* CF5NS2 (space group P-1, #2), under biaxial strain of +2% in the (100) plane, other dimensions fixed: r²SCAN0 calculated direct gap Eg,dir 5.803 eV
* MoV2Ti (space group Immm, #71): hybrid DFT (HSE06) volume 14.5 Å^3/atom
* W5Te8 (space group C2/m, #12), under uniaxial strain of +1.5% in the [001] direction: optB88-vdW near-Fermi-level density of states (DOS, window half-width ≈ 0.4 eV) 0.601 states/eV per atom
* PtCaGe2 (space group R-3m, #166), constrained to the BaPtGe2 lattice: r²SCAN+rVV10 near-Fermi-level density of states (DOS, window half-width ≈ 0.2 eV) 0.309 states/eV per atom, mean magnitude of the group velocity on the Fermi surface 7.444 10⁵ m/s
* PtMg2O4 (space group Cmmm, #65): DFT (r2SCAN) ΔEf -2.03 eV atom⁻¹
* ordered In0.75Al0.25Sb0.5As0.5 (space group P3m1, #156): DFT (PBEsol) bulk modulus B 51 GPa
* NbHf4C4 (space group I4/m, #87), under biaxial strain of -3% in the (001) plane, other dimensions fixed: DFT (PBEsol) near-Fermi-level density of states (DOS, window half-width ≈ 0.2 eV) 0.445 states/eV per atom, energy relative to the unstrained structure 44.18 meV per atom, mean biaxial stress (tension positive) -19.05 GPa
* ordered PbSe0.5S0.5 (space group P4/mmm, #123), (001)-plane biaxial strain: +0.75%: DFT (r2SCAN) calculated direct gap Eg,dir 0.623 eV [experimental value: unstrained PbSe0.5S0.5 (alloy, Fm-3m): band gap = 0.33 eV (300 K)]
* cuprous ferrite (space group C2/m, #12), (001)-plane biaxial strain: -1.2%: MACE-MPA-0 (machine-learned potential) (remark: doubtful) energy relative to the unstrained structure 2.549 meV per atom, mean biaxial stress (tension positive) -2.953 GPa
* TiMnIrGe (space group F-43m): DFT (r2SCAN) unit cell dimension a 5.969 Å, mass density 11.48 g/cm^3, mean nearest-neighbour distance 2.585 Å
* BaAuBiSe3 (space group P21/m): PET-OMat-S (machine-learned potential) lowest zone-centre optic mode frequency (negative when imaginary) 21.26 cm-1
* SrTi2HfO6 (space group P4/mmm), at 4 GPa: optB88-vdW near-Fermi-level density of states (DOS, window half-width ≈ 0.2 eV) 0.472 states/eV per atom
* ZnCd2PbSe4 (space group P1, #1): B1WC calculated band gap 1.86 eV
* ordered NiPdSb0.5As0.5 (space group P4mm, #99): HISS volume 14.8 Å^3/atom
* COSe (space group R3m), on the lattice of COS: MACE-MPA-0+D3(BJ) (machine-learned potential) second-order elastic constant C11 15.38 GPa, second-order elastic constant C12 12.45 GPa, second-order elastic constant C13 6.47 GPa, second-order elastic constant C33 27.39 GPa, second-order elastic constant C44 -0.22 GPa
* ZnCsAs3O6 (space group R3, #146): MACE-MPA-0 (machine-learned potential) second-order elastic constant C11 5.36 GPa, second-order elastic constant C12 7.90 GPa, second-order elastic constant C13 3.34 GPa, second-order elastic constant C33 73.71 GPa, second-order elastic constant C44 3.90 GPa
* carbonyl sulfide (space group R3m, #160), (10-10)-plane biaxial strain: -1%: HSE06+D3 volume 22.6 Å^3/atom
* ordered Hf0.5Zr0.5SiC2 (space group P3m1, #156), (0001)-plane biaxial strain: +1.5%: DFT (r2SCAN) volume 13.5 Å^3/atom
* cinnabar (mercury sulfide), +1.5% shear, axes [1-100] and [11-20]: MS0 calculated direct gap Eg,dir 2.091 eV [experimental value: unstrained HgS (α (cinnabar, hexagonal), P3121): band gap = 2.0 eV]
* CuRu4Mo (space group I422, #97): WC near-Fermi-level density of states (DOS, window half-width ≈ 0.2 eV) 1.291 states/eV per atom
* TiCr4C5 (space group R-3m, #166): PET-OMat-S (machine-learned potential) (remark: without LO-TO splitting) highest optical phonon frequency at Γ 702 cm-1
* Cu4AgPt3 (space group Pmm2, #25), under uniaxial strain of -3% in the [010] direction: EAM (force field) energy relative to the unstrained structure 2.115 meV per atom, axial stress under uniaxial loading (tensile positive) -1.548 GPa
* Ge5SnS5Te (space group P3m1, #156): hybrid DFT (HSE06) calculated band gap 0.00 eV
* C4H10N12O8 (space group C2/c, #15), under 1.5 GPa pressure: HSE06+D3(BJ) calculated band gap 4.21 eV
* AcLaBa2O4Br2 (space group Amm2, #38): r²SCAN+rVV10 (remark: doubtful) orientationally averaged effective hole mass (harmonic average) 1.972 m_e
* fcc iron (space group Fm-3m, #225), under uniaxial strain of -1.5% in the [110] direction: DFT (PBEsol) volume 9.8 Å^3/atom [experimental value: unstrained Fe (Fm-3m): volume = 11.89 Å³/atom (diffraction)]
* In4CoPd (space group P4/mmm, #123): DFT (PBEsol) ΔEf -0.17 eV atom⁻¹
* SbO2IF8 (space group P2_1/c, #14), under 4 GPa pressure: r²SCAN+D3(BJ) (remark: without LO-TO splitting) highest optical phonon frequency at Γ 861 cm-1
* Pd4NiRh (space group Amm2, #38): DFT (r2SCAN) volume 14.4 Å^3/atom
* Ga6AsP5 (space group C222, #21), +1.6% strain along the [010] axis, no transverse cell relaxation: GFN1-xTB (tight binding) energy relative to the unstrained structure 1.829 meV per atom, axial stress under uniaxial loading (tensile positive) 1.604 GPa
* antimony trioxide (space group P6_3mc, #186), under 12 GPa pressure: mBEEF median optical transition energy E_med 4.915 eV
* Al5ZnHf6 (space group Cmmm, #65): DFT (r2SCAN) mass density 9.560 g/cm^3, mean nearest-neighbour distance 2.938 Å, unit cell dimension a 4.240 Å, lattice parameter b 12.72 Å, cell parameter along the c axis 8.184 Å, average first-shell bond length around the Hf site 3.030 Å